| Formula | Space group | Case | Method | Result | measured |
|---|---|---|---|---|---|
| Cd₃Se₂Te | P-3m1 | - | PBEsol | elastic constant C33 98.33 GPa; elastic constant C44 33.15 GPa | - |
| β-Sn₃N₄ | - | - | LDA | elastic constant C33 293.6 GPa; elastic constant C44 41.39 GPa | - |
| ScTaC₂ | R-3m | - | PBE | elastic constant C33 448.9 GPa; elastic constant C44 179.3 GPa | - |
| InGaNAs | P3m1 | - | LDA | elastic constant C33 190.8 GPa; elastic constant C44 30.54 GPa; Poisson's ratio (Hill average) 0.315; Vickers hardness (empirical estimate) 6.109 GPa; longitudinal speed of sound in a polycrystal 4.949 km/s; transverse speed of sound in a polycrystal 2.572 km/s | - |
| MgHgS₂ | P-4m2 | - | PBEsol | elastic constant C33 65.24 GPa; elastic constant C44 24.55 GPa; Poisson's ratio (Hill average) 0.370; longitudinal speed of sound in a polycrystal 4.016 km/s; transverse speed of sound in a polycrystal 1.824 km/s; elastic Debye temperature 212.5 K | - |
| BaCd₂P₂ | P-3m1 | same cell size and shape as BaCd₂As₂ | PBE | elastic constant C33 70.53 GPa; elastic constant C44 23.94 GPa; Poisson's ratio (Hill average) 0.195; longitudinal speed of sound in a polycrystal 3.748 km/s; transverse speed of sound in a polycrystal 2.307 km/s; elastic Debye temperature 248.3 K | - |
| LiYF₄ | R-3m | - | PBE | elastic constant C33 52.77 GPa; elastic constant C44 25.45 GPa | - |
| Pb₂TiRuO₆ | P4/mmm | - | LDA | elastic constant C33 375.9 GPa; elastic constant C44 81.73 GPa; Poisson's ratio (Hill average) 0.316; longitudinal speed of sound in a polycrystal 5.982 km/s; transverse speed of sound in a polycrystal 3.101 km/s; elastic Debye temperature 455.2 K | - |
| Sc₂InN₃ | P-3m1 | - | optB86b-vdW | elastic constant C33 375.8 GPa; elastic constant C44 100.5 GPa; Poisson's ratio (Hill average) 0.242; longitudinal speed of sound in a polycrystal 7.888 km/s; transverse speed of sound in a polycrystal 4.602 km/s; elastic Debye temperature 667.1 K | - |
| Sc5InN6 | P-3m1 | - | PBEsol | elastic constant C33 412.9 GPa; elastic constant C44 126.7 GPa; Poisson's ratio (Hill average) 0.219; longitudinal speed of sound in a polycrystal 8.803 km/s; transverse speed of sound in a polycrystal 5.278 km/s; elastic Debye temperature 772.9 K | - |
| RbAsF6 | R-3 | on the lattice of KAsF6 | PBE | elastic constant C33 52.24 GPa; elastic constant C44 5.28 GPa; Poisson's ratio (Hill average) 0.302; longitudinal speed of sound in a polycrystal 2.889 km/s; transverse speed of sound in a polycrystal 1.538 km/s; elastic Debye temperature 205.2 K | - |
| δ′-NbN | - | - | PBE | elastic constant C33 622.5 GPa; elastic constant C44 193.1 GPa; Poisson's ratio (Hill average) 0.242; longitudinal speed of sound in a polycrystal 8.365 km/s; transverse speed of sound in a polycrystal 4.880 km/s; elastic Debye temperature 730.6 K | NbN (hexagonal epsilon-NbN, P63/mmc): Poisson's ratio 0.272 (ceramic, 300 K, ultrasonic interferometry), longitudinal speed of sound 8.77 km/s (ceramic, 300 K, ultrasonic interferometry), transverse speed of sound 4.91 km/s (ceramic, 300 K, ultrasonic interferometry); NbN (phase not stated): Debye temperature 309 K |